- FrCsPtH2 (space group P4/mmm, No. 123), 2 + 2 superlattice: PET-MAD-S 1.6+D3(BJ) (machine-learned potential) volume per atom 26.5 Å³ per atom
- A15 Nb3Si (space group Pm-3n, No. 223): MACE-MPA-0 (machine-learned potential) volume per atom 16.8 Å³ per atom; vs experimental value: Nb3Si (Pm-3m): volume 18.79 Å³/atom (diffraction)
- ordered Ba0.5Sr0.5O (space group P-6m2, No. 187), 1 + 1 superlattice: PET-OMAD-S (machine-learned potential) volume per atom 18.3 Å³ per atom
- ordered NaSr0.5Ca0.5Sb (space group P-4m2, No. 115), 4 + 4 superlattice: r²SCAN volume per atom 35.2 Å³ per atom
- ZnSiSbAs (space group C2, No. 5), 3 + 3 superlattice: PET-OMat-S (machine-learned potential) volume per atom 25.2 Å³ per atom
- InSn (space group P-6m2, No. 187), 1 + 1 superlattice: PET-OMAD-S (machine-learned potential) volume per atom 26.0 Å³ per atom
- NiPdAl (space group P4/mbm, No. 127), 1 + 1 superlattice: HSE06 volume per atom 13.5 Å³ per atom
- ordered InAl0.5Ga0.5NAs (space group Pm, No. 6), 1 + 1 superlattice: r²SCAN volume per atom 18.9 Å³ per atom